DFT results

| compound | symmetry | case | method | remark | result | lab value |
|---|---|---|---|---|---|---|
| PdPtNi₂Te₈ | C2/m | - | vdW-DF3-opt1 | - | volume 23.4 Å³/atom | - |
| ZrNb₂C₂ | Immm | - | r²SCAN+SOC | - | energy of formation -0.79 eV/atom | - |
| Nb₂Pd | P4/nmm | same cell size and shape as V₂Pd | DFT (r2SCAN) | - | density of states within about 0.2 eV of the Fermi level 0.678 states/eV per atom; Drude plasma energy (mean over directions) 5.947 eV; Drude plasma energy (in the basal plane) 6.249 eV; Drude plasma energy (along c) 5.292 eV; resistivity times mean free path, ρλ (mean over directions) 7.944 10⁻¹⁶ Ω m²; resistivity times mean free path, ρλ (in the basal plane) 7.058 10⁻¹⁶ Ω m² | - |
| Ta₂MoPt | Fm3̄m | - | DFT-PBEsol | - | lowest optical phonon at the zone centre (negative if imaginary) 113.4 cm⁻¹ | - |
| Cu₃AsTe₂Se₂ | C2 | under uniaxial strain of +3% in the [001] direction | HSEsol+SOC | - | density of states within about 0.2 eV of the Fermi level 0.028 states/eV per atom; energy relative to the unstrained cell 3.095 meV/atom; uniaxial stress, positive in tension 1.445 GPa | - |
| potassium bismuth tungstate (KBiW₂O₈) | I4̄ | - | DFT-PBEsol | - | energy of formation -2.03 eV/atom | - |
| Na₃TeF | Pm3̄m | - | DFT-PBEsol | without LO-TO splitting | top optical phonon 243 cm-1 | - |
| thallium arsenic selenide (Tl₃AsSe₃) | R3m | at 1.5 GPa | HSE03 | - | lowest optical phonon at the zone centre (negative if imaginary) 16.17 cm⁻¹ | - |
| Ga₃AlAsP₃ | Pmm2 | - | hybrid DFT (HSE06) | - | computed band gap 2.08 eV | - |
| HfTaSe₂Te₂ | P2/m | - | rev-vdW-DF2 | - | lowest optical phonon at the zone centre (negative if imaginary) 70.83 cm⁻¹ | - |
| BaMgAg₂Ga | Imm2 | - | DFT-PBEsol | - | energy of formation -0.25 eV/atom | - |
| Ag2Al | C2/c | - | DFT-PBEsol | - | phonon-limited resistivity at 300 K 6.4 μΩ cm | Ag2Al (P63/mmc): resistivity 29.7 μΩ cm (298 K) |
| Ti₃AuN₂ | P6₃/mmc | - | hybrid DFT (HSE06) | - | computed band gap 0.00 eV | - |
| Rb₂LiIrBr₆ | P3̄m1 | - | DFT (LDA) | - | computed smallest direct gap 1.433 eV | - |
| half-Heusler TiPtGe | - | at 12 GPa | DFT (r2SCAN) | - | lattice constant a 5.828 Å; density 10.59 g/cm³; mean distance to the nearest neighbour 2.524 Å; shortest distance from Ge to its first shell of neighbours 2.524 Å; longest distance from Ge to its first shell of neighbours 2.524 Å; change in volume -6.000 % | TiPtGe (F-43m) at ambient pressure: a = 5.935 Å (powder, diffraction) |
| Hg3ZnS3Te | Pm | - | DFT (r2SCAN) | - | mean distance from the Hg site to its 4 nearest neighbours 2.621 Å | - |
| digallium pentatelluride (Ga₂Te₅) | I4/m | - | DFT (r2SCAN) | - | static permittivity 21.6 | - |
| Cs2CaCd2S4 | C2/m | - | PET-MAD-S 1.6 (machine-learned potential) | - | energy of formation -1.43 eV/atom | - |
| HfAg₅ | P4/mmm | - | DFT (r2SCAN) | - | density 11.05 g/cm³; mean distance to the nearest neighbour 2.902 Å; mean distance from Hf to its 12 nearest neighbours 2.988 Å | - |
| Cd₄S₃Se | Pmm2 | - | DFT (r2SCAN) | - | lowest optical phonon at the zone centre (negative if imaginary) 41.08 cm⁻¹; mean lattice thermal conductivity at 300 K 9.164 W/(m K); mean lattice thermal conductivity at 300 K with a single isotope of each element 9.427 W/(m K) | - |
| Cs₂PtCl₂Br₂ | Pmm2 | (001) biaxial strain, ε = -2% | rev-vdW-DF2 | - | volume 38.0 Å³/atom | - |
| RbAgCl₂ | P4/nmm | - | hybrid DFT (HSE06) | without LO-TO splitting | top optical phonon 219 cm-1 | - |
| Al₂GaB₆ | R3̄m | - | DFT (LDA) | - | volume 8.5 Å³/atom | - |
| WRuNi₂ | I4/mmm | - | DFT (LDA) | doubtful | mean Fermi velocity 2.600 10⁵ m/s | - |
| MgAgCl3 | P-31m | - | hybrid DFT (HSE06) | - | computed smallest direct gap 4.693 eV | - |
| MgCd4ZnTe6 | P3m1 | - | PET-MAD-S 1.6 (machine-learned potential) | - | energy of formation -0.65 eV/atom | - |
| InSbSe₃ | Cmc2₁ | - | PET-OMat-S+D3(BJ) (machine-learned potential) | - | volume 26.2 Å³/atom | - |
| ZnHgS₂ | P4̄m2 | - | LAK | doubtful: it includes the strain energy of another functional's geometry | energy of mixing from ZnS and HgS in the F-43m structure 21.57 meV/atom | - |
| PdNiSi₂ | Cm | - | MACE-MPA-0 (machine-learned potential) | - | bulk modulus 146 GPa | - |
| HfAsBi | P4/nmm | - | PET-MAD-S 1.6 (machine-learned potential) | - | bulk modulus 89 GPa | - |
| BaBi₂Te₄ | R3̄m | - | LDA (VWN) | - | computed band gap 0.47 eV | - |
| HfSn3Se8 | P-3m1 | - | DFT (LDA) | - | energy of formation -0.55 eV/atom | - |